First-principles data

NbSnPtS6 (Cm), sheet, 2 layers by PBE+D3(BJ) -> density of states within about 0.2 eV of the Fermi level 0.360 states/eV per atom
Al2 As5 Ga1 In2 (Cm), (010)-oriented surface, 8.3-Å-thick slab by HSE06@PBE -> computed band gap 1.8 eV
HfTiV2O8 (Pm) by PBEsol -> volume 17 Å³/atom
β-GaSe (P63/mmc), sheet, 3 layers by LDA -> hole mass (harmonic mean over directions) 2.122 m_e
Au1 Ga3 Hf1 Zr1 (R3m), Sn substitutional on Ga (Sn(Ga)), 1 out of 12 by rev-vdW-DF2 -> density of states within about 0.4 eV of the Fermi level 0.552 states/eV per atom
rhombohedral perovskite potassium niobate by MACE-MPA-0 (machine-learned potential) -> volume 14 Å³/atom [experimental value: KNbO3 (P4mm): volume = 12.98 Å³/atom (diffraction)]
Cd1 O7 V2 Zn1 (C2) by rVV10+U -> computed band gap 2.8 eV
Al1 Ga1 In2 P3 Sb1 (Pmm2) by r2SCAN -> energy of mixing from Ga3AlP3Sb and In3AlP3Sb in the Pmm2 structure 7.165 meV/atom
Sb, (0001) film, about 15 Å thick, with As for the outermost Sb by LDA -> work function 5.0 eV
WZ indium phosphide by PET-MAD-S 1.6 (machine-learned potential) -> volume 26 Å³/atom [experimental value: InP (F-43m): volume = 25.27 Å³/atom (diffraction)]
NiTe, (10-10) film, about 14 Å thick, with S for the outermost Te by PBEsol -> density of states within about 0.2 eV of the Fermi level 0.663 states/eV per atom
Al1 N3 Sc2 (P4/mmm) by r2SCAN -> lattice constant a 3.105 Å, lattice constant c 13.06 Å
Cd1 Hg2 Pr1 (Fm-3m), Al substitutional on Hg (Al(Hg)), Al doping level: 25% by PBEsol (remark: not the ground state) -> density of states within about 0.4 eV of the Fermi level 1.685 states/eV per atom, spin polarisation near the Fermi level 74.52 %, net spin moment of the cell 4.723 μB, largest spin moment on one atom 2.053 μB
Mg4ZnO5 (I4/mmm) by PBEsol -> lowest optical phonon at the zone centre (negative if imaginary) 130.6 cm⁻¹, mean electronic relative permittivity 3.560
rock-salt rubidium hydride (Fm-3m) by revPBE+D3(BJ) -> volume 27 Å³/atom [experimental value: volume = 27.50 Å³/atom (diffraction)]
sodium antimonite (C2/c), neutral Sb-site vacancy (V(Sb)), simulation box of 32 atoms by LDA -> computed widest gap near the Fermi level 2.050 eV, computed gap between filled and empty levels 0.000 eV
Ni1 Pd1 Si2 (Pmc21), (010)-oriented surface, 5.8-Å-thick slab by PBEsol -> work function 4.3 eV
CsRbPdCl6 (F-43m), neutral Rb vacancy, 36-atom cell by r2SCAN -> largest spin moment on one atom 0.040 μB
Ga2 In1 P1 Sb2 (I-4m2), (100)-oriented surface, 8.5-Å-thick slab by PBEsol+D3(BJ) -> ionization potential 4.4 eV
Sc3AlN4 (C2/m), neutral Al vacancy, 32-atom cell by r²SCAN+D3(BJ) (remark: doubtful: the moment doesn't fit the electron count, so bands are partly filled on this k-mesh) -> net spin moment of the cell 1.608 μB, largest spin moment on one atom 0.212 μB
InAlP2 (Cm), Zn substituting for In (site 3 of 3), 16.7% Zn by PBE -> computed widest gap near the Fermi level 1.524 eV, computed gap between filled and empty levels 0.000 eV [experimental value: In0.5Al0.5P (zincblende random alloy, F-43m): smallest direct gap = 2.6 eV (film, low-temperature optical absorption)]
HfSSe (C2/m), sheet, 1 layer by PBE+D3(BJ) -> hole mass (harmonic mean over directions) 0.181 m_e
Ag1 Ba3 N1 (P63/mmc) by PBEsol (remark: doubtful) -> density of states within about 0.4 eV of the Fermi level 0.763 states/eV per atom
Ge1 Si1 Ti2 (C2/m), (010)-oriented surface, 5.4-Å-thick slab by r²SCAN+SOC -> density of states within about 0.2 eV of the Fermi level 0.825 states/eV per atom
beta-tin silicon (I41/amd), (001)-oriented surface, 9.8-Å-thick slab by r2SCAN -> work function 4.3 eV [experimental value: Si (Fd-3m): work function = 4.8 eV (single crystal, (001) face, clean 2x1 reconstructed surface, doping below 1e18 cm-3, photoemission yield spectroscopy)]
Al1 Cl6 Ga1 (C2), sheet, number of layers: 2 by r2SCAN -> electron affinity 3.9 eV
sodium manganese dioxide (P2/c), neutral O self-interstitial (O(i)), simulation box of 32 atoms by PBE -> largest shift of a host atom 0.712 Å
Ga3 In1 S2 Se2 (P3m1), neutral In on the Ga site (In(Ga)) (next to 1 In and 3 S), 32-atom supercell, referenced to the pure elements by MACE-MPA-0+D3(BJ) (machine-learned potential) -> formation energy 0.2 eV
galena (PbS) (Fm-3m), Br substituting for S, 1 in 16 by WC (remark: doubtful: it includes the strain energy of another functional's geometry) -> substitution energy 0.1 eV
Cs2 F6 Mo1 Tl1 (Fm-3m), (110)-oriented surface, 6.8-Å-thick slab by PBE -> magnetic moment 0.3 μB/atom
Cd1 In2, (001) film, thickness ≈ 8 Å, indexed as {111} in the underlying cubic cell, Sn substituted for the outermost In by PBE (remark: doubtful: the k-mesh, or the interpolation on it, may be too coarse) -> density of states within about 0.2 eV of the Fermi level 0.775 states/eV per atom
Ag1 K1 Te1 (P4/nmm) by PBEsol -> lattice constant a 4.720 Å, lattice constant c 7.880 Å